Compound; Space group; System; Theory; Remark; Result; experimental value
ordered PbGe₀.₂₅Sn₀.₇₅; Cm; -; WC; doubtful: it includes the strain energy of another functional's geometry; formation energy per atom 0.20 eV/atom; -
Pd₃Ni₃In₂Sb₂ (palladium nickel indium antimonide); Pmm2; -; PET-OMat-S (machine-learned potential); -; cell volume per atom 17.8 Å^3/atom; -
Bi₂Te₂Se; R-3m; biaxially strained by -1.5% in the (0001) plane; PBE+D3(BJ); -; "a 4.234 Å; cell length c 30.24 Å; ρ 7.982 g/cm3; nearest-neighbor distance averaged over all atoms 3.046 Å; d_min(Se–first shell) 3.072 Å; longest Se–X distance (X = first-shell neighbor) 3.072 Å"; "unstrained Bi2Te2Se (R-3m): a = 4.281, c = 29.922 Å (powder X-ray diffraction); unstrained Bi2Te2Se (kawazulite, R-3m): density = 8.08 g/cm³ (calculated from X-ray cell)"
SbScSeTe₂; R3m; at the lattice parameters of SbGaSeTe₂; PBE+D3(BJ); doubtful; average DOS within approximately ±0.2 eV of the Fermi level 0.031 states/eV per atom; -
HgV₂P₄O₁₄; P-1; biaxially strained by -2% in the (010) plane; SevenNet-l3i5 (machine-learned potential); -; cell volume per atom 12.8 Å^3/atom; unstrained HgV2P4O14 (P-1): volume = 12.29 Å³/atom (diffraction)
niobium phosphide; P6₃/mmc; relaxed from the NiAs structure type; DFT-PBEsol; -; "shear sound speed (polycrystalline) 4.176 km/s; ΘD (elastic) 554.0 K"; -
LaScAl₂O₆ (lanthanum scandium aluminum oxide); I-42m; -; SevenNet-0+D3(BJ) (machine-learned potential); without LO-TO splitting; ω_max(Γ) 763 cm⁻¹; -
HfSnO₄ (hafnium tin oxide); P-3m1; under 2 GPa pressure; DFT-PBE; -; hole eff. mass (directional harmonic avg.) 1.672 mₑ; -
rubidium fluorosilicate; Fm-3m; -; vdW-DF; -; theoretical energy gap 7.17 eV; -
germanium monoselenide; -; nanosheet; DFT-PBE; -; ionization potential (IP) 4.55 eV; -
intermetallic Sm₃MnAu₅; R-3; -; DFT-PBE; -; "a 8.671 Å; cell length c 18.54 Å"; -
ordered Ga₀.₈Al₀.₂As₀.₆Sb₀.₄; Cm; biaxially strained by +1.6% in the (001) plane; DFT-PBE; -; "longest Al–X distance (X = first-shell neighbor) 2.691 Å; εzz (z normal to the (001) plane) -1.077 %"; -